Computed values

Q: What does r2SCAN give for cubic CaRuO₃ (remark: not the ground state)?
A: The electronic density of states near the Fermi level (within about 0.2 eV) is 0.223 states/eV per atom, the electron spin polarization in an energy window around EF is -66.34 % and the highest spin magnetic moment among all atomic sites is 1.505 Bohr magnetons.

Task: estimate the LDA result for hexagonal Pt₂Si₃ (P6₃/mmc) (remark: doubtful).
Answer: electronic density of states near the Fermi level (within about 0.2 eV) 0.297 states/eV per atom

Task: estimate the GW (G₀W₀@PBE) result for In2PAs (P-4m2) (+6.75% shear strain between [001] and [100]).
Answer: calculated E_gap 0.00 eV

Task: estimate the PW91 result for L12 Fe₃Ni (constrained to the Fe₃Pt lattice).
Answer: electronic density of states near the Fermi level (within about 0.2 eV) 1.278 states/eV per atom, average electron speed at the Fermi level 2.721 10⁵ m/s, electron spin polarization in an energy window around EF -49.91 % and highest spin magnetic moment among all atomic sites 2.525 Bohr magnetons

Q: What does PBE give for trigonal TaSiC₂ (P3m1)?
A: The volume is 12.4 Å^3/atom.

Q: What does PBE give for HgBa2Ca2Cu3O8 (P4/mmm) (+0.5% biaxial strain in the (001) plane) (remark: doubtful: the average over energy may be far from the value at the Fermi level itself, and can even change the other way)?
A: The electronic density of states near the Fermi level (within about 0.4 eV) is 0.155 states/eV per atom.

Q: What does PET-MAD-S 1.6 (machine-learned potential) give for orthorhombic CoNi₃Si₈ (Cmmm) (+1.5% [010] uniaxial strain)?
A: The volume is 12.8 Å^3/atom.

Q: What does MACE-MPA-0 (machine-learned potential) give for monoclinic PbMg₃Se₂Te₂ (Cm)?
A: The lowest optical-branch frequency at the BZ center (negative for an imaginary mode) is 25.69 1/cm.

Q: What does PET-OMAD-S (machine-learned potential) give for a two-dimensional crystal of ScTeCl (-1% uniaxial strain along the shortest lattice vector)?
A: The strain energy per atom is 0.205 meV atom⁻¹ and the uniaxial membrane stress (negative in compression) is -0.141 N/m.

Task: estimate the PBE result for trigonal PbSiGe₂ (P3m1) (under biaxial strain of -3% in the (112̄0) plane).
Answer: calculated E_gap 0.00 eV

Task: estimate the PBE result for NiAs-type MoN (P63/mmc) (+2.4% uniaxial strain along [0001]).
Answer: mean ε_trans -0.666 %

Q: What does PBE give for cubic InTe (Pm3̄m)?
A: The incompressibility is 38 GPa.
When it is measured, the bulk modulus is 90.2 GPa (8-coordinate, high-pressure phase).

Q: What does PBEsol give for orthorhombic Ba₂PbTiO₆ (Pmm2) (-2.4% [100] uniaxial strain) (remark: doubtful)?
A: The hole effective mass (harmonic mean over directions) is 2.267 m_e.

Task: estimate the PBEsol result for trigonal ordered Ga₀.₅Al₀.₅Bi (P3m1).
Answer: unit-cell parameter a 4.470 Å, c 7.357 Å, calculated density 6.713 g cm⁻³, mean nearest-neighbor separation 2.741 Å, minimum distance from Bi to its nearest neighbors 2.741 Å and maximum distance from Bi to its first-shell neighbors 2.765 Å

Task: estimate the PBEsol result for trigonal B₃PAsSb (P3m1).
Answer: average electron effective mass 0.32 m_e

Task: estimate the r2SCAN result for tetragonal ZrGeO₄ (I4̄m2).
Answer: formation energy -2.68 eV per atom

Task: estimate the PBEsol result for trigonal PbMgSSe (P3m1) (remark: doubtful).
Answer: average electron effective mass 0.42 m_e

Q: What does MACE-MPA-0 (machine-learned potential) give for Sr2OI2 (Ibam) (-0.5% biaxial strain in the (100) plane)?
A: The volume is 32.9 Å^3/atom.
Experiment gives unstrained Sr2OI2 (Ibam) a volume of 31.09 Å³/atom (173 K, diffraction).

Task: estimate the LDA result for orthorhombic Ga₂AlAs₂Sb (Imm2).
Answer: calculated E_gap 0.47 eV

Task: estimate the r2SCAN+D4 result for 6H-SiC (P6₃mc).
Answer: hole effective mass (harmonic mean over directions) 0.600 m_e
As measured, it has a hole mass of 1 m_e (6H, single overall value).

Task: estimate the SevenNet-l3i5+D3(BJ) (machine-learned potential) result for orthorhombic In₂AlN₃ (Imm2) (remark: without LO-TO splitting).
Answer: ω_max(Γ) 678 1/cm

Task: estimate the PBE+D3(BJ) result for monoclinic ordered Hf₀.₅Ti₀.₅Br₄ (P2) (constrained to the HfTiCl₈ lattice).
Answer: calculated E_gap 1.47 eV

Task: estimate the SCAN result for orthorhombic K₂TeOF₄ (Cmcm).
Answer: average electron effective mass 1.59 m_e

Q: What does MACE-MPA-0 (machine-learned potential) give for rutile RuO₂ (under biaxial strain of +1.2% in the (001) plane)?
A: The volume is 11.1 Å^3/atom.
Experiment gives unstrained RuO2 (P42/mnm) a volume of 10.45 Å³/atom (diffraction).